When Mg1 N1 Sc2 Sn1 in P4/mmm is calculated with r2SCAN meta-GGA, the volume is 17.2 Å³/atom.

We ran r2SCAN+rVV10 on C<sub>8</sub>H<sub>11</sub>BO<sub>4</sub> in P-1 and found that its volume is 8.6 Å³/atom. In the lab, it shows a volume of 9.09 Å³/atom (105 K, diffraction).

We ran r2SCAN+rVV10 on C<sub>13</sub>H<sub>21</sub>NO<sub>3</sub> in P2<sub>1</sub> and found that its volume is 8.2 Å³/atom.

When Cu3 Ni4 Sn1 in Pmma is calculated with r2SCAN meta-GGA, the volume is 11.9 Å³/atom.

We ran r2SCAN+rVV10 on Ac1 Cs1 Pb1 Se3 in P2<sub>1</sub>/m and found that its volume is 39.5 Å³/atom.

We ran r2SCAN+U on Li1 Na3 Ni1 O6 Se1 in C2 and found that its volume is 10.1 Å³/atom.

When CsBaBiI6 in P312 is calculated with r2SCAN+rVV10, the volume is 53.6 Å³/atom.

We ran r2SCAN meta-GGA on Ba1 Ni1 Np1 S3 in Cmcm and found that its volume is 22.8 Å³/atom.

When Sn2 Sr1 in P-3m1 is calculated with r2SCAN meta-GGA, the volume is 33.1 Å³/atom.

We ran r2SCAN+rVV10 on S1 Se3 Sn1 Zr1 in Pmn2<sub>1</sub> and found that its volume is 25.7 Å³/atom.

When Bi1 Ga1 Hf1 O5 in C2/c is calculated with r2SCAN meta-GGA, the volume is 13.6 Å³/atom.

We ran r2SCAN+rVV10 on Se3 Ta1 Te1 W1 in Pm and found that its volume is 22.8 Å³/atom.

We ran r2SCAN meta-GGA on RhPtGe in F-43m and found that its volume is 15.9 Å³/atom.

When RbBiMnF6 in P312 is calculated with r2SCAN+U, the volume is 19.9 Å³/atom.

When C<sub>6</sub>H<sub>10</sub>N<sub>4</sub> in P2<sub>1</sub>/c is calculated with r2SCAN+rVV10, the volume is 7.5 Å³/atom. Measurements on it find a volume of 7.84 Å³/atom (150 K, diffraction).

When C2 Hf1 Zr2 in C2/c is calculated with r2SCAN meta-GGA, the volume is 15.5 Å³/atom.